Compound & Space group & Case & Theory & Remark & Result & expt. \\
\hline
In8Ge3 & C2/m, no. 12 & - & PET-OMAD-S (machine-learned potential) & doubtful: it relaxed to a cell whose proportions differ from the given one's by over 8%; without LO-TO splitting & highest-frequency Γ mode without LO–TO splitting 122 cm^-1 & - \\
BaAu3Si & P4/nmm & - & DFT (PBEsol) & without LO-TO splitting & highest-frequency Γ mode without LO–TO splitting 316 cm^-1 & - \\
Ni12NbZrSb2 & I4/mmm, no. 139 & - & PET-OMat-S (machine-learned potential) & - & bulk modulus B 163 GPa & - \\
Fe6IrSi & R-3m & on the lattice of Fe6IrGa & r2SCAN meta-GGA & - & average nearest-neighbour interatomic distance 2.490 Å; average Si-site bond length (8 nearest neighbors) 2.522 Å & - \\
AgLiTl2Br2Cl2 & Pmm2, no. 25 & at the lattice parameters of Cs2LiAgBr2Cl2 & DFT (PBEsol) & - & median energy of optical transitions 5.739 eV & - \\
Lu4Si3GeO14 & R-3m, no. 166 & - & MACE-MPA-0 (machine-learned potential) & without LO-TO splitting & highest-frequency Γ mode without LO–TO splitting 783 cm^-1 & - \\
VTiZr2S8 & P-3m1, no. 164 & - & SCAN & - & total magnetic moment per atom 0.1 μB per atom & - \\
Sn3VSe8 & P-3m1, no. 164 & biaxial ε∥ = -0.75%, (0001) plane & r2SCAN+D3(BJ) & - & total magnetic moment per atom 0.1 μB per atom & - \\
Cd3HgS4 & R-3m & - & MS0 & - & D(E) averaged from about 0.2 eV below to about 0.2 eV above EF 0.193 states/eV per atom & - \\
SnSe & P63/mmc, no. 194 & at the lattice parameters of SnS & r2SCAN meta-GGA & - & average nearest-neighbour interatomic distance 2.929 Å; average Se-site bond length (6 nearest neighbors) 2.929 Å & - \\
W3HfC2N2 & C2/m, no. 12 & - & HSE06 hybrid DFT & - & D(E) averaged from about 0.2 eV below to about 0.2 eV above EF 0.117 states/eV per atom & - \\
Pb2KF5 & I4/mmm, no. 139 & - & vdW-DF3-opt2 & - & calculated smallest valence-to-conduction band gap at the same k-point 3.906 eV & - \\
AuMgCl3 & R-3, no. 148 & - & HSE06 hybrid DFT & - & volume 25 Å³/atom & - \\
Pt2HfSe5Te & P3m1, no. 156 & (0001) in-plane biaxial strain of +1.5%, no out-of-plane cell relaxation & rVV10 & - & D(E) averaged from about 0.2 eV below to about 0.2 eV above EF 0.183 states/eV per atom; total energy per atom referenced to zero strain 5.425 meV per atom; mean in-plane stress (negative in compression) 2.299 GPa & - \\
BiAg2LaS4 & P2/m, no. 10 & - & r2SCAN meta-GGA & doubtful & harmonic mean of the directional hole effective masses 0.303 m0 & - \\
Sc4Zr2Al2SiC & I4/mmm & -3.6% uniaxial strain along [100] & r2SCAN meta-GGA & - & D(E) averaged from about 0.2 eV below to about 0.2 eV above EF 0.447 states/eV per atom; total energy per atom referenced to zero strain 11.13 meV per atom; uniaxial tensile stress (negative in compression) -4.754 GPa & - \\
Sn2BaTe3 & P-3m1, no. 164 & +2.4% uniaxial strain parallel to [0001] & DFT (PBEsol) & - & calculated Eg 0.6 eV & - \\
InNb3 & P4/mmm, no. 123 & - & r2SCAN meta-GGA & - & volume 19 Å³/atom & InNb3 (Pm-3n): volume = 18.64 Å³/atom (diffraction) \\
Zn3MgBa4Ge4 & Imm2, no. 44 & - & AM05 & - & volume 28 Å³/atom & - \\
CuAu3 & I4/mmm, no. 139 & - & MS1 & - & volume 16 Å³/atom & CuAu3 (Pm-3m): volume = 15.76 Å³/atom (diffraction) \\
C5H6N2O5 & P-1 & -2.4% biaxial strain in the (001) plane & r2SCAN+rVV10 & - & effective mass of electrons 3.65 m0 & - \\
Al7MgSr2 & P-4m2, no. 115 & - & r2SCAN meta-GGA & - & heat of formation -0.3 eV atom⁻¹ & - \\
LaTiNi2Ge2 & P-3m1 & +1% biaxial strain in the (0001) plane & PET-OMat-S (machine-learned potential) & - & volume 18 Å³/atom & - \\
Al5P2As3 & I-4m2, no. 119 & under 2 GPa pressure & mBJ & - & onset energy of strong light absorption (abs. coeff. 10/μm) 3.844 eV; reflectance at 589 nm 24.13 %; refractive index n (λ = 589 nm) 2.931; Im(ñ) at 589 nm 0.000; refractive index n (λ = 193 nm) 1.658; Im(ñ) at 193 nm 2.951 & - \\
C7H5Br2NO2 & P-1 & at 4.5 GPa & B3LYP & - & calculated Eg 3.9 eV & - \\
Mn7Ni & Pmmm & - & DFT (PBEsol) & doubtful & D(E) averaged from about 0.2 eV below to about 0.2 eV above EF 1.246 states/eV per atom; spin polarization around the Fermi energy 16.35 %; largest on-site spin moment 1.595 μB & - \\
TaAl2C2 & Immm, no. 71 & - & DFT-LDA & - & calculated Eg 0.0 eV & - \\
CrTiHf2N4 & Pmm2, no. 25 & biaxial ε∥ = -1.6%, (100) plane & DFT-LDA & - & total magnetic moment per atom 0.2 μB per atom & - \\
CdCsSb & P63mc, no. 186 & - & r2SCAN meta-GGA & - & heat of formation -0.4 eV atom⁻¹ & - \\
ZrS2 & - & 2D sheet & MS2 & - & conduction band minimum below the vacuum level 5.2 eV & - \\
Ni3Co & I4/mmm, no. 139 & - & PET-OMat-S (machine-learned potential) & - & Hill-averaged shear modulus GH 96.86 GPa; isotropic Young's modulus in the Voigt–Reuss–Hill (VRH) scheme 248.8 GPa; second-order elastic constant C11 269.4 GPa; second-order elastic constant C12 153.6 GPa; second-order elastic constant C13 152.8 GPa; second-order elastic constant C33 270.8 GPa & - \\
Al5Ga3P7As & R3m, no. 160 & biaxial ε∥ = -1.5%, (0001) plane & MACE-MPA-0 (machine-learned potential) & - & total energy per atom referenced to zero strain 5.606 meV per atom; mean in-plane stress (negative in compression) -2.870 GPa & - \\